Simulation summary

MgScGaO4 (magnesium scandium gallium oxide) (space group R3m), [0001] axis strained uniaxially by +4.5% / TPSS / directionally averaged hole effective mass (harmonic mean) 2.721 m0
Zr6Pd6NiSi16 (space group Fm-3m) / DFT (PBE) / volume 16 A^3/atom
DyLaNi2C4 (dysprosium lanthanum nickel carbide) (space group Amm2), biaxial ε_∥ = +1.2%, (001) plane / DFT (PBEsol) / calculated E_g 0.0 eV
WMoN2 (space group Pmm2), -3.6% uniaxial strain along [001] / DFT (PBEsol) / volume 10 A^3/atom
ZrRuN2 (zirconium ruthenium nitride) (space group R-3m) / DFT (PBEsol) (remark: without LO-TO splitting) / top zone-centre optical mode 601 1/cm
InGaAl2P4 (space group Cm), -3% biaxial strain in the (001) plane / DFT-LDA / average electron effective mass 0.33 m0
α-quartz SiO2 (space group P3121), +1.2% biaxial strain in the (0001) plane / PET-OMat-S (machine-learned potential) / volume 14 A^3/atom [measured: unstrained SiO2 (P3121): volume = 12.56 Å³/atom (diffraction)]
WSeTe, two-dimensional structure, both in-plane lattice constants changed by -1% / DFT (PBEsol) / average electron effective mass 0.51 m0
K2PbF4 (potassium lead fluoride) (space group I4/mmm) / MACE-MPA-0 (machine-learned potential) (remark: without LO-TO splitting) / top zone-centre optical mode 344 1/cm
MgPd (space group Pm-3m), on the lattice of MgAg / SevenNet-0 (machine-learned potential) / polycrystalline shear modulus in the Voigt-Reuss-Hill approximation 14.63 GPa / isotropic Young's modulus in the Voigt–Reuss–Hill (VRH) scheme 39.93 GPa / C11 62.30 GPa / C12 42.50 GPa / C44 19.02 GPa
Y4ZnN4O (space group P-43m) / DFT (PBEsol) / ΔH_f -1.2 eV/atom
Ba3HfZr2O9 (barium hafnium zirconium oxide) (space group Cmmm), biaxial ε_∥ = -0.5%, (001) plane / DFT (PBE) / unit-cell parameter a 5.944 Å / unit-cell parameter b 17.83 Å / lattice parameter c 4.236 Å / volumetric mass density 6.782 g/cm³ / mean nearest-neighbor separation 2.274 Å / minimum first-shell distance around O 2.088 Å